First-principles data

| crystal | space group | case | functional | remark | result | lab value |
|---|---|---|---|---|---|---|
| Al3NiPtCo | #99 | - | vdW-DF3-opt2 | - | theoretical bandgap energy 0.00 eV | - |
| ordered ScSi0.5Ge0.5Se3 | #146 | - | PBE0 | - | theoretical direct gap Eg,dir 2.770 eV | - |
| PdB | I4/mmm | - | rev-vdW-DF2 | - | D(E) averaged from about 0.2 eV below to about 0.2 eV above EF 0.264 states/eV per atom; average Fermi velocity 4.726 10⁵ m/s | - |
| ordered CoPSe0.25S0.75 | #146 | - | HSE06 hybrid DFT | - | average volume per atom 13.4 Å3/atom | - |
| W3Ti2Ta | #123 | - | SCAN | - | D(E) averaged from about 0.2 eV below to about 0.2 eV above EF 1.288 states/eV per atom | - |
| Ta6CN2 | #162 | - | HISS+SOC | - | D(E) averaged from about 0.2 eV below to about 0.2 eV above EF 0.249 states/eV per atom | - |
| SrHfO3 | Cmcm | -2% biaxial strain in the (001) plane | r2SCAN meta-GGA | - | average volume per atom 13.4 Å3/atom | - |
| ZnBeS2 | #26 | - | PET-MAD-S 1.6 (machine-learned potential) | - | Debye temperature ΘD from the average sound velocity 478.8 K | - |
| Zn3HgCd2O6 | #156 | - | MACE-MPA-0 (machine-learned potential) | - | ΔHf -1.17 eV atom⁻¹ | - |
| Sn2SSe3 | Pmn21 | - | rev-vdW-DF2 | - | average volume per atom 26.2 Å3/atom | - |
| LiPdP | F-43m | - | r2SCAN meta-GGA | - | average volume per atom 14.8 Å3/atom | - |
| Rh3Ti | #221 | -3% [111] uniaxial strain | LDA (VWN) | - | D(E) averaged from about 0.2 eV below to about 0.2 eV above EF 0.920 states/eV per atom; average Fermi velocity 4.080 10⁵ m/s | - |
| C54 titanium digermanide | - | -0.5% equibiaxial strain in (001) | r2SCAN meta-GGA | - | average volume per atom 15.7 Å3/atom | unstrained TiGe2 (Fddd): volume 15.97 Å³/atom (diffraction) |
| PbSn5SiO8 | #44 | - | r2SCAN meta-GGA | - | average volume per atom 18.7 Å3/atom | - |
| InScSb2S6 | #160 | -3% equibiaxial strain in (0001) | r2SCAN+rVV10 | - | ε⊥ (normal to the (0001) plane) 2.374 % | - |
| TaBi2NaO6 | #146 | -1.5% equibiaxial strain in (10-10) | r2SCAN meta-GGA | - | static εr 30.0 | - |
| HfC2 | #191 | - | DFT (PBEsol) | - | average volume per atom 9.4 Å3/atom | - |
| Ba2CuO3 | Immm | - | r2SCAN meta-GGA | - | average volume per atom 17.0 Å3/atom | - |
| Mg4AsSe2Cl | #139 | - | PBE0 | - | B0 54 GPa | - |
| Y2AsN | P4/mmm | at 10 GPa | vdW-DF3-opt2 | without LO-TO splitting | highest Γ-point phonon frequency 326 cm⁻¹ | - |
| NbTi2Si2 | #127 | - | SevenNet-l3i5 (machine-learned potential) | - | B0 160 GPa | - |
| PdHf4 | #139 | - | r2SCAN meta-GGA | - | average volume per atom 20.7 Å3/atom | - |
| In2CdBa2O6 | #12 | - | DFT (PBEsol) | - | lowest zone-center optical phonon frequency (negative if imaginary) -116.9 cm⁻¹ | - |
| Pd2Nb5Hf | #71 | +2% equibiaxial strain in (100) | HSE06 hybrid DFT | - | average volume per atom 17.6 Å3/atom | - |